DFT results

SrPbPI (space group Pmm2, No. 25) was studied in HSE06@PBE, where its computed minimum direct energy gap equals 1.681 eV.
InGa3O6 (space group Cm) was studied in DFT (LDA), where its computed minimum direct energy gap equals 1.981 eV. Experiment gives In0.5Ga1.5O3 (alloy, monoclinic beta-Ga2O3 type (dominant), C2/m) a band gap of 4.55 eV (film).